Simulation summary

In3Al2N2P3 in R3m, rhombohedral, +2.4% uniaxial strain along [1-100]
functional: PBEsol
remark: without LO-TO splitting
top zone-centre optical mode: 681 cm-1

Ga4BAs5 in I-4m2, +2% uniaxial strain along [100], other dimensions held
functional: HSE06
remark: without LO-TO splitting
top zone-centre optical mode: 579 cm-1

orthorhombic SiSe2
functional: rev-vdW-DF2
remark: without LO-TO splitting
top zone-centre optical mode: 484 cm-1
experimental value: highest zone-centre phonon 515 cm⁻¹ (bulk chain structure of edge-sharing tetrahedra, Raman)

ZnGaAlS2O2 in C2, monoclinic, -1% biaxial strain in the (001) plane
functional: r2SCAN
remark: without LO-TO splitting
top zone-centre optical mode: 716 cm-1

B4P3Sb in Amm2, orthorhombic, +1.5% uniaxial strain along [001]
functional: PBEsol
remark: without LO-TO splitting
top zone-centre optical mode: 782 cm-1

Cd3Zn3SeTe5 in P3m1, trigonal, at 1.5 GPa
functional: r2SCAN
remark: without LO-TO splitting
top zone-centre optical mode: 225 cm-1

Y2AlSi2 in Immm, +1% biaxial strain in the (001) plane
functional: PET-OMAD-S (machine-learned potential)
remark: without LO-TO splitting
top zone-centre optical mode: 374 cm-1

In7PAs6 in R3m, rhombohedral, +2% uniaxial strain along [11-20]
functional: r2SCAN
remark: without LO-TO splitting
top zone-centre optical mode: 314 cm-1

InAl3NSb3 in R3m
functional: LDA
remark: without LO-TO splitting
top zone-centre optical mode: 684 cm-1

BaZnOSe in P3m1, trigonal, on the lattice of BaZnOTe
functional: LDA
remark: without LO-TO splitting
top zone-centre optical mode: 509 cm-1

Cs2Au2Se3S in Amm2, orthorhombic
functional: r2SCAN
remark: without LO-TO splitting
top zone-centre optical mode: 310 cm-1

CaTa2O6 in P4/mmm, tetragonal
functional: PET-OMat-S (machine-learned potential)
remark: without LO-TO splitting
top zone-centre optical mode: 883 cm-1